First-principles data

According to GGA-PBEsol, NbVN2 (P321) has a formation energy of -1.25 eV/atom.
According to rev-vdW-DF2, Al7GaN8 (Pmm2) has a calculated smallest direct gap of 3.312 eV.
At the GGA-PBEsol level, MoMnH (P3m1) shows a density of 9.077 g/cm³, a mean distance to the nearest neighbour of 1.906 Å, a lattice constant a of 2.716 Å, a lattice constant c of 4.350 Å and a mean distance from the Mn site to its first shell of neighbours of 1.802 Å.
At the PET-OMAD-S+D3(BJ) (machine-learned potential) level, beryllium fluoride (Ibam) shows a lowest optical phonon at the zone centre (negative if imaginary) of 100.4 cm⁻¹.
At the HSE06@PBE level, an isolated sheet of GeSb2SeTe3 (remark: doubtful) shows an ionization energy of 5.05 eV.
According to PET-OMAD-S (machine-learned potential), Ti3HfC2N2 (Pmm2) has a shear modulus (Hill average) of 175.7 GPa, a Young's modulus (Hill average) of 428.0 GPa, a Poisson's ratio (Hill average) of 0.218, a longitudinal speed of sound in a polycrystal of 8.002 km/s, a transverse speed of sound in a polycrystal of 4.804 km/s and an elastic Debye temperature of 729.4 K.
At the GGA-PBE level, MgFeSe2 (Cm) shows a formation energy of -0.58 eV/atom.
According to r2SCAN0, Hf2SnSrO6 (P4/mmm) has a calculated smallest direct gap of 5.181 eV.
According to AM05, InScN2 (P3m1) has a formation energy of -0.96 eV/atom.
According to GGA-PBEsol, sudburyite (palladium antimonide) (P63/mmc) (at the lattice parameters of TiSb) has a mean distance to the nearest neighbour of 2.774 Å and a mean distance from the Pd site to its 8 nearest neighbours of 2.856 Å.
At the GGA-PBE level, TiGeO4 (Pnc2) (at the lattice parameters of SnGeO4) shows a calculated smallest direct gap of 2.142 eV.
At the r2SCAN+rVV10 level, 15R-zinc sulfide (R3m starting geometry (form 2)) (remark: doubtful: it includes the strain energy of another functional's geometry) shows an energy relative to the R3m (form 1) structure of -0.36 meV/atom.
According to SevenNet-0 (machine-learned potential), Al4AgPtRu2 (R-3m) has a volume of 14.3 Å³/atom.
According to HSE06 hybrid DFT, TiTlCsH6 (P3m1) has a calculated smallest direct gap of 2.495 eV.
According to GLLB-SC, GaB2N2P (P3m1) (under an applied pressure of 12 GPa) has a mean electron effective mass of 0.44 m_e.
At the GGA-PBE level, layered perovskite MoSr2O4 (I4/mmm) shows a density of states within about 0.2 eV of the Fermi level of 0.365 states/eV per atom.
At the GGA-PBE level, tetragonal scheelite bismuth vanadate (I41/a) shows a calculated smallest direct gap of 2.156 eV.
At the SevenNet-0 (machine-learned potential) level, Sr2BiTaO6 (Amm2) (+2% biaxial strain in the (010) plane) shows a volume of 17.9 Å³/atom.
According to r2SCAN meta-GGA, an isolated sheet of tin disulfide (+1.5% in-plane biaxial strain) has an ionization energy of 7.23 eV.
According to GGA-PBE, Zn2SSe (P-4m2) has a bulk modulus of 64 GPa.
At the DFT-LDA level, Al2AgCo (P4/mmm) shows a density of states within about 0.2 eV of the Fermi level of 0.465 states/eV per atom, a mean Fermi velocity of 4.923 10⁵ m/s, a spin polarisation near the Fermi level of -5.73 % and a largest spin moment on one atom of 0.379 μB.
At the GGA-PBEsol level, spinel V2MgO4 (remark: not the ground state) shows a volume of 10.4 Å³/atom. In the lab, it shows a volume of 10.66 Å³/atom (diffraction).
At the GGA-PBEsol level, Si4C3Ge (Cm) (-1% uniaxial strain along [001]) shows a density of states within about 0.2 eV of the Fermi level of 0.109 states/eV per atom, an energy relative to the unstrained cell of 1.150 meV/atom and a uniaxial stress, positive in tension of -2.790 GPa.
According to r2SCAN meta-GGA, Mg5Se2Te3 (C2/m) has a density of 4.592 g/cm³, a mean distance to the nearest neighbour of 2.783 Å, a lattice constant a of 12.84 Å, a lattice constant b of 5.778 Å, a lattice constant c of 9.099 Å and a β of the conventional cell of 134.8 °.